Calculated properties

r²SCAN+rVV10 predicts that orthorhombic PdSr3Ba [Pmn21] has a magnetisation of 0.018 T and a spin polarisation at Fermi level of -10 %.

r2SCAN meta-GGA gives orthorhombic PdCo [Cmcm] a magnetisation of 1.06 T and a spin polarisation at Fermi level of -60 %. As measured, PdCo (alloy, Fm-3m) has a saturation moment per atom of 1.165 μB (magnetic induction).

r²SCAN+U predicts that orthorhombic ZnCrO5As [Pnma] has a magnetisation of 0.37 T.

r²SCAN+U+rVV10 gives trigonal Mn2AgBr6 [P-31m] a magnetisation of 0.45 T and a spin polarisation at Fermi level of 100 %.

r2SCAN meta-GGA gives tetragonal Zn2MgLa2 [P4/mbm] a magnetisation of 0.11 T and a spin polarisation at Fermi level of 24 %.

r2SCAN meta-GGA gives cubic RhLaBa2O6 [Fm-3m] a magnetisation of 0.15 T and a spin polarisation at Fermi level of -100 %.

r2SCAN meta-GGA gives Mn3Fe [P4/mmm] a magnetisation of 1.10 T and a spin polarisation at Fermi level of -76 %.

r²SCAN+rVV10 predicts that rhombohedral Th3CeCs4S8 [R-3m] has a magnetisation of 0.037 T and a spin polarisation at Fermi level of 22 %.

r2SCAN meta-GGA predicts that ScZn [Pnma] has a magnetisation of 0.039 T and a spin polarisation at Fermi level of 25 %.

r2SCAN meta-GGA predicts that cubic PtMgRa2O6 [Fm-3m] has a magnetisation of 0.17 T and a spin polarisation at Fermi level of -100 %.

r2SCAN meta-GGA gives tetragonal EuH2SiO4 [I-42d] a magnetisation of 0.96 T.

r2SCAN meta-GGA predicts that CrFe5Rh6 [Immm] has a magnetisation of 1.33 T and a spin polarisation at Fermi level of -63 %.

r²SCAN+rVV10 gives monoclinic GdKSiTe4 [P21] a magnetisation of 0.34 T.

r2SCAN meta-GGA predicts that orthorhombic AlRh3Fe2 [Cmmm] has a magnetisation of 1.27 T and a spin polarisation at Fermi level of -69 %.

r²SCAN+rVV10 predicts that hexagonal Bi3La5 [P63/mcm] has a magnetisation of 0.070 T and a spin polarisation at Fermi level of -17 %.

r2SCAN meta-GGA gives MnPd3Ge2 [Pnma] a magnetisation of 0.51 T and a spin polarisation at Fermi level of -25 %.

r²SCAN+U gives monoclinic Pu3MgBa4O12 [C2/m] a magnetisation of 0.15 T.

r2SCAN meta-GGA predicts that tetragonal Mg3B7O13S [I-4c2] has a magnetisation of 0.053 T.

r2SCAN meta-GGA predicts that Eu2H5 [I41/amd] has a magnetisation of 1.87 T and a spin polarisation at Fermi level of 100 %.

r2SCAN meta-GGA gives trigonal Eu2SF2 [P-3m1] a magnetisation of 1.63 T.

r²SCAN+U predicts that cubic PuNaCs2F6 [Fm-3m] has a magnetisation of 0.30 T.

r2SCAN meta-GGA gives tetragonal PdCoZr6 [I4/mmm] a magnetisation of 0.054 T and a spin polarisation at Fermi level of -9 %.

r2SCAN meta-GGA predicts that TlAg2PbF8 [P2/m] has a magnetisation of 0.066 T and a spin polarisation at Fermi level of -100 %.

r²SCAN+rVV10 gives monoclinic PuCeTl2Se4 [P2/m] a magnetisation of 0.29 T.